DFT results

## Gd₂Co₂B₃C (#1), 6 GPa
HSEsol results
calculated VBM–CBM gap: 0.00 eV

## Mg2PN3 (Cmc21), +1.5% uniaxial strain along [001]
LAK results
V/N: 10.9 Å^3/atom
expt.: unstrained Mg2PN3 (Cmc21): volume 10.87 Å³/atom (diffraction)

## MgGeAs₂ (#115)
GGA-PBEsol results
bulk modulus B: 56 GPa

## Ti₆RhPd (#200), in the V₆RhPd lattice
optB88-vdW results
remark: doubtful: the average over energy may be far from the value at the Fermi level itself, and can even change the other way
density of states within about 0.2 eV of the Fermi energy: 1.253 states/eV per atom

## Hf3CdC (Cmcm), on the lattice of Hf3AlC
r2SCAN meta-GGA results
density of states within about 0.2 eV of the Fermi energy: 0.479 states/eV per atom

## HfTi₂O₆ (#12)
SevenNet-l3i5 (machine-learned potential) results
formation energy from the elements: -3.16 eV atom⁻¹

## Cr₂Rh₃ (#139)
TM results
net magnetization: 0.95 Bohr magnetons per atom

## RuMn₂Al₃ (#123)
GGA-PBEsol results
density of states within about 0.2 eV of the Fermi energy: 0.742 states/eV per atom
degree of spin polarisation around EF: -62.91 %
highest spin magnetic moment among all atomic sites: 2.060 μ_B
magnetocrystalline anisotropy energy E_MCA (positive favors an easy axis): 0.060 meV/atom
magnetocrystalline anisotropy energy density (positive for an easy axis): 0.745 MJ/m³
orbital magnetic moment of the most magnetic element: 0.044 μ_B

## Mg₅ZnS₄TeSe (#6)
MN12-SX results
calculated VBM–CBM gap: 2.34 eV

## CsKGe₂H₆ (#6), in the RbKGe₂H₆ lattice
Hartree-Fock results
calculated VBM–CBM gap: 8.53 eV

## ZnO (#160), (101̄0)-plane biaxial strain: -1%
HSE06 hybrid DFT results
V/N: 11.9 Å^3/atom
expt.: unstrained ZnO (P63mc): volume 11.90 Å³/atom (298 K, diffraction)

## In₂Ga₄TeS₃Se₂ (#8), shear strain of +1.5% between the [010] and [001] directions
rev-vdW-DF2 results
calculated Eg^dir: 0.899 eV

## TlInSn₂Bi₂ (#6)
HSE06 hybrid DFT results
calculated VBM–CBM gap: 0.00 eV

## La₂O₃ (#62), under biaxial strain of +1% in the (100) plane, other dimensions fixed
r2SCAN meta-GGA results
direction-averaged hole mass mh (harmonic mean): 2.490 m_e
strain energy Es: 2.048 meV/atom
average in-plane stress (tensile positive): 2.275 GPa

## TiNi₃ (#59)
r2SCAN meta-GGA results
V/N: 11.5 Å^3/atom
expt.: TiNi3 (P63/mmc): volume 11.67 Å³/atom (diffraction)

## Ti₆CuGa₂ (#189)
HSE06 hybrid DFT results
formation energy from the elements: -0.25 eV atom⁻¹

## ZrPt₆Cu (#123)
r2SCAN meta-GGA results
cell length a: 3.961 Å
unit cell dimension c: 7.840 Å
density: 17.89 g/cm3
mean nearest-neighbour distance: 2.762 Å
distance from copper to the closest atom in its first coordination shell: 2.748 Å
longest Cu–X distance (X = first-shell neighbor): 2.801 Å

## VPt₂S₆ (#148), AFM stacking of FM (101̄1) layers
rVV10 results
remark: doubtful: the cells may differ in a second way, such as a distortion that only some of them made, so their differences needn't come from the stated change
calculated VBM–CBM gap: 0.00 eV

## PtTiGeSi (#99)
GGA-PBEsol results
formation energy from the elements: -0.52 eV atom⁻¹

## C₁₀H₁₂Sb₂O₄ (#2)
r²SCAN+D3(BJ) results
V/N: 11.7 Å^3/atom

## NiAs-type ScTe (#194)
rev-vdW-DF2 results
V/N: 25.2 Å^3/atom

## Ce₂MnIr₂ (#12)
GGA-PBEsol results
density: 12.19 g/cm3
mean nearest-neighbour distance: 2.678 Å
cell length a: 7.103 Å
unit-cell parameter b: 8.061 Å
unit cell dimension c: 7.093 Å
interaxial angle β in the conventional cell: 105.1 deg

## pyrite-type SiO2 (Pa-3)
PET-OMat-S (machine-learned potential) results
bulk modulus B: 309 GPa
expt.: SiO2 (rutile-type (stishovite), P42/mnm): bulk modulus 302 GPa (ultrasonic interferometry)

## LaRhSi₂ (#63), [010] axis strained uniaxially by +1%
MACE-MPA-0 (machine-learned potential) results
strain energy Es: 0.782 meV/atom
uniaxial stress σ (positive in tension): 1.296 GPa